First-principles data

wurtzite gallium nitride, biaxially strained by +2.4% in the (11-20) plane by GFN1-xTB (tight binding) -> atomic volume 13 A^3/atom [measured: unstrained GaN (P63mc): volume 11.52 Å³/atom (diffraction)]
CrCuSeTe (P3m1), +0.8% uniaxial strain along [0001] by PBEsol -> atomic volume 19 A^3/atom
alpha-mercuric iodide (P42/nmc) by PBE+D3(BJ) -> lowest optical-branch frequency at the BZ center (negative for an imaginary mode) 14.17 cm⁻¹
In2YAlN4 (Cm) by vdW-DF2 -> reciprocal of the direction-averaged inverse hole effective mass 1.441 m0
tetragonal SrCaMn2O6 (P4/mmm) by PBEsol (remark: not the ground state) -> lattice parameter a 5.311 Å, unit-cell parameter c 3.752 Å, mass density 5.234 g/cm3, mean nearest-neighbor separation 2.030 Å
monoclinic TiV3O8 (P2/m), biaxially strained by -0.75% in the (001) plane by PBEsol -> atomic volume 10 A^3/atom
orthorhombic PbCd2SSe2 (Imm2) by PBE0@PBE -> computed direct gap Eg,dir 3.064 eV
PbSi7C8 (P3m1) by GFN1-xTB (tight binding) -> lowest optical-branch frequency at the BZ center (negative for an imaginary mode) 59.94 cm⁻¹
trigonal BaSb2O6 (barium antimonate) (P-31m), biaxially strained by +1.2% in the (0001) plane by CHGNet 0.3.0 (machine-learned potential) -> lowest optical-branch frequency at the BZ center (negative for an imaginary mode) 77.68 cm⁻¹
orthorhombic SrNiOTe (Cmcm) by PBE+U -> computed Eg 0.0 eV
SiSn (P63mc), -0.5% biaxial strain in the (0001) plane by PBE -> energy difference ΔE with respect to the unstrained lattice 0.624 meV per atom
trigonal HfWN2 (P3m1) by LDA (remark: doubtful: it includes the strain energy of another functional's geometry) -> ΔEf -0.9 eV per atom
tetragonal Sr2SnTiO6 (P4/mmm) by HSE06 -> computed Eg 3.4 eV
monoclinic IrPd2NiSi4 (Pm) by r²SCAN (remark: doubtful: it includes the strain energy of another functional's geometry) -> ΔEf -0.6 eV per atom
trigonal ordered WSe0.5Te1.5 (P-3m1), ordered P-3m1 structure with 5% unlike-atom pairs by HSEsol (remark: doubtful: it includes the strain energy of another functional's geometry) -> energy measured from that of the P3m1 ordering with an unlike-pair fraction of 20% 0.892 meV per atom
hexagonal MoVS4 (P-6m2), biaxially strained by +0.5% in the (0001) plane by PBE+D3(BJ) -> magnetic moment 0.1 μB/atom